Computed values

Rb₂Co₆O₇ in Pnnm by PBE+U → net magnetic moment 0.00 μB/atom
Cu₂As₂O₇ in C2, (100)-plane biaxial strain: -1% by DFT-PBE (remark: not the ground state) → net magnetic moment 0.17 μB/atom
Ag₂FeSiO₄ in Pc by PBE+U → net magnetic moment 0.50 μB/atom
kagome FeGe, shear strain of +2.4% between the [0001] and [11̄00] directions by DFT-PBEsol → net magnetic moment 0.64 μB/atom; vs experiment: FeGe (P213): net moment = 0.5 μB/atom (on a bulk sample)